Crystal & Space group & System & Method & Remark & Result & measured \\
\hline
Mo2Ti3Mn & R-3m & - & DFT (r2SCAN) & - & minimum optical phonon frequency ω_min at the Γ point (imaginary modes negative) 24.05 cm⁻¹ & - \\
CsKWO₂F₄ & Cm & - & DFT (r2SCAN) & - & E_form -2.75 eV atom⁻¹ & - \\
SnS2 & P42/nmc & - & DFT (LDA) & - & V/N 23.9 Å3/atom & - \\
YSc₂Cu₃O₆ & C2/m & - & hybrid DFT (HSE06) & - & V/N 13.6 Å3/atom & - \\
MgTi2Rh3 & P4/mmm & - & hybrid DFT (HSE06) & - & E_form -0.97 eV atom⁻¹ & - \\
Rh₇Sn & Fm-3m & - & hybrid DFT (HSE06) & doubtful & N(E) within ~0.2 eV of EF 0.907 states/eV per atom & - \\
Ga4SbAsBi2 & I-4 & - & DFT-PBEsol & - & E_form -0.06 eV atom⁻¹ & - \\
HfAu₂ & P6/mmm & keeping the HfCu₂ lattice & HISS & - & N(E) within ~0.2 eV of EF 0.333 states/eV per atom; mean carrier speed at the Fermi energy 7.454 10⁵ m/s & - \\
Ta₂V₃C₂N₃ & P3m1 & - & DFT-PBEsol & - & E_form -0.85 eV atom⁻¹ & - \\
In₃Ga₃Sb₂P₄ & Cm & - & hybrid DFT (HSE06) & - & calculated min. direct gap 0.733 eV & - \\
ScGaN2 & R-3m & at 5 GPa & DFT-PBEsol & - & V/N 10.0 Å3/atom & - \\
Ni₂In₃ & P-3m1 & - & AM05 & - & N(E) within ~0.2 eV of EF 0.338 states/eV per atom & - \\
AlB₂N₃ & Imm2 & uniaxially strained by -1.5% along [010] & hybrid DFT (HSE06) & - & calculated min. direct gap 4.906 eV & - \\
MgSc₂GeO₆ & R-3 & keeping the MgY₂GeO₆ lattice & DFT (r2SCAN) & - & calculated min. direct gap 4.854 eV & - \\
W₃Hg & Pm-3n & keeping the Ta₃Hg lattice & DFT-PBEsol & without LO-TO splitting & maximum zone-center phonon frequency (no LO-TO splitting) 147 cm⁻¹ & - \\
AgRb2VO4 & I-42m & at 2.5 GPa & DFT (r2SCAN) & - & length of lattice vector a 6.877 angstrom; lattice parameter c 6.075 angstrom; mass density 4.551 g/cc; average distance from each atom to its closest neighbor 2.054 angstrom; average distance from the Ag site to its 4 nearest neighbors 2.457 angstrom & - \\
MgSiO3 & Ibam & - & hybrid DFT (HSE06) & - & V/N 14.0 Å3/atom & MgSiO3 (Pbca): volume = 10.41 Å³/atom (diffraction) \\
MgWO₄ & I4₁/a & - & DSH & - & calculated min. direct gap 5.823 eV & MgWO4 (P2/c): band gap = 4.95 eV (77 K, excitation threshold of thermally stimulated luminescence) \\
LaRhF₆ & R-3 & - & N12 & doubtful: it includes the strain energy of another functional's geometry & E_form -2.90 eV atom⁻¹ & - \\
W3V & P4/mmm & - & DFT (LDA) & - & V/N 14.7 Å3/atom & - \\
Sr4B2O6BrCl & P3m1 & - & DFT (r2SCAN) & - & mass density 3.907 g/cc; average distance from each atom to its closest neighbor 1.966 angstrom; length of lattice vector a 5.292 angstrom; lattice parameter c 10.22 angstrom; average distance from the Sr site to its first coordination shell 2.633 angstrom & - \\
YAl & Pm-3m & - & DFT (r2SCAN) & - & electron-phonon coupling strength λ 0.251; electronic mean free path ℓ at room temperature 10.69 nm & - \\
CoNiAl₂ & Cm & - & DFT (r2SCAN) & - & N(E) within ~0.2 eV of EF 0.525 states/eV per atom; mean carrier speed at the Fermi energy 3.333 10⁵ m/s; Drude plasma energy ħω_p averaged over directions 4.104 eV; ρ0λ averaged over transport directions 12.22 10⁻¹⁶ Ω m² & - \\
TiZnIn₂ & P4/mmm & keeping the ScZnIn₂ lattice & TPSS & - & N(E) within ~0.2 eV of EF 0.415 states/eV per atom & - \\
RhIrAl₂ & Fm-3m & - & DFT (r2SCAN) & - & E_form -1.13 eV atom⁻¹ & - \\
Ga₅P₄Sb & Cm & - & r2SCAN+D3(BJ) & - & E_form -0.42 eV atom⁻¹ & - \\
Ca₂CuO₂Br & R-3m & keeping the Ca₂CuO₂Cl lattice & M06 & - & calculated min. direct gap 5.209 eV & - \\
H & P63/mmc & at 4 GPa & HSE06+D3 & without LO-TO splitting & maximum zone-center phonon frequency (no LO-TO splitting) 4435 cm⁻¹ & - \\
MgScPt & Cmcm & - & BEEF-vdW & - & N(E) within ~0.2 eV of EF 0.687 states/eV per atom; polycrystalline shear modulus in the Voigt-Reuss-Hill approximation 37.16 GPa; isotropic Young's modulus in the Voigt–Reuss–Hill (VRH) scheme 98.29 GPa; νH 0.323; polycrystalline longitudinal sound velocity 4.307 km s⁻¹; transverse elastic wave velocity in the polycrystal 2.205 km s⁻¹ & - \\
BaCo2O6 & P-31m & - & hybrid DFT (HSE06) & - & total magnetic moment per atom 0.44 μB/atom & - \\
CdZn₅S₄Se₂ & P3m1 & - & PET-OMat-S (machine-learned potential) & - & V/N 22.3 Å3/atom & - \\
BaFeRhP2 & I-4m2 & -0.5% uniaxial strain along [001] & DFT (r2SCAN) & - & length of lattice vector a 3.879 angstrom; lattice parameter c 12.53 angstrom; mass density 6.309 g/cc; average distance from each atom to its closest neighbor 2.488 angstrom; minimum distance from Ba to its nearest neighbors 3.369 angstrom; maximum first-shell bond length around barium 4.308 angstrom & - \\